{"formula": "SrRuO3", "sg": "C2/m", "xc": "DFT-r2SCAN", "formation enthalpy [eV/atom]": -1.92}
{"formula": "Tl2HgNpBr6", "sg": "R3", "xc": "r2SCAN+U", "formation enthalpy [eV/atom]": -1.19}
{"formula": "MgHf2Rh4Sn", "sg": "R-3m", "xc": "DFT-r2SCAN", "formation enthalpy [eV/atom]": -0.86}
{"formula": "La4CTe2S", "sg": "P2/m", "xc": "r2SCAN+rVV10", "formation enthalpy [eV/atom]": -1.60}
{"formula": "Ni12B5As", "sg": "Immm", "xc": "DFT-r2SCAN", "formation enthalpy [eV/atom]": -0.23}
{"formula": "MnTe", "sg": "P21/m", "experimental value": "MnTe (P63/mmc): formation enthalpy -108.7 kJ/mol (powder, 298 K, EMF with liquid electrolyte)", "xc": "r2SCAN+rVV10", "formation enthalpy [eV/atom]": -0.51}
{"formula": "Sn2Bi2Po5", "sg": "P-3m1", "xc": "r2SCAN+rVV10", "formation enthalpy [eV/atom]": -0.15}
{"formula": "Th7Te12", "sg": "P-6", "xc": "r2SCAN+rVV10", "formation enthalpy [eV/atom]": -1.46}
{"formula": "Cr2RhIr5", "sg": "Amm2", "xc": "DFT-r2SCAN", "formation enthalpy [eV/atom]": -0.20}
{"formula": "ZnNiCrO(PO4)2", "sg": "Pnma", "xc": "r2SCAN+U", "formation enthalpy [eV/atom]": -2.12}
{"formula": "Rh5Pt3", "sg": "P4/mmm", "xc": "DFT-r2SCAN", "formation enthalpy [eV/atom]": -0.02}
{"formula": "Cu9Ga2Al", "sg": "P4/mmm", "xc": "DFT-r2SCAN", "formation enthalpy [eV/atom]": -0.13}
{"formula": "FeCoAl2", "sg": "Pmma", "xc": "DFT-r2SCAN", "formation enthalpy [eV/atom]": -0.35}
{"formula": "AgRuTaO6", "sg": "P312", "xc": "DFT-r2SCAN", "formation enthalpy [eV/atom]": -1.58}
{"formula": "honeycomb Na2IrO3", "xc": "DFT-r2SCAN", "formation enthalpy [eV/atom]": -1.37}
{"formula": "WFe4Ni15", "sg": "P4/mmm", "xc": "DFT-r2SCAN", "formation enthalpy [eV/atom]": -0.09}
{"formula": "PaO2I", "sg": "Cmcm", "xc": "r2SCAN+rVV10", "formation enthalpy [eV/atom]": -3.11}
{"formula": "NaMgAsO4", "sg": "I-4", "xc": "DFT-r2SCAN", "formation enthalpy [eV/atom]": -2.08}
{"formula": "Co2ZnSn", "sg": "P4/mmm", "xc": "DFT-r2SCAN", "formation enthalpy [eV/atom]": 0.13}
{"formula": "Y4Ag", "sg": "I4/m", "xc": "DFT-r2SCAN", "formation enthalpy [eV/atom]": -0.09}
{"formula": "Y4SiSbTe2", "sg": "P2/m", "xc": "r2SCAN+rVV10", "formation enthalpy [eV/atom]": -1.44}
{"formula": "SrTe2", "sg": "Pnma", "xc": "r2SCAN+rVV10", "formation enthalpy [eV/atom]": -1.33}
{"formula": "Ta3Mn2Rh", "sg": "P4/mmm", "xc": "DFT-r2SCAN", "formation enthalpy [eV/atom]": -0.18}
{"formula": "IrPt4", "sg": "R-3m", "xc": "DFT-r2SCAN", "formation enthalpy [eV/atom]": 0.03}
{"formula": "BaZnSn2", "sg": "Cmcm", "xc": "DFT-r2SCAN", "formation enthalpy [eV/atom]": -0.54}
{"formula": "La3Pd4Cu4", "sg": "Immm", "xc": "DFT-r2SCAN", "formation enthalpy [eV/atom]": -0.48}
{"formula": "RuRh2Pt", "sg": "I-4m2", "xc": "DFT-r2SCAN", "formation enthalpy [eV/atom]": 0.01}
{"formula": "Ho2Mo2C3", "sg": "C2/m", "xc": "DFT-r2SCAN", "formation enthalpy [eV/atom]": -0.45}
{"formula": "TaWNi6", "sg": "Pmm2", "xc": "DFT-r2SCAN", "formation enthalpy [eV/atom]": -0.21}
{"formula": "WNi9Sn2", "sg": "P4/mmm", "xc": "DFT-r2SCAN", "formation enthalpy [eV/atom]": -0.08}
{"formula": "Ca2Co2O5", "sg": "Ima2", "xc": "r2SCAN+U", "formation enthalpy [eV/atom]": -2.12}
{"formula": "HfZrTiRh", "sg": "Imm2", "xc": "DFT-r2SCAN", "formation enthalpy [eV/atom]": -0.44}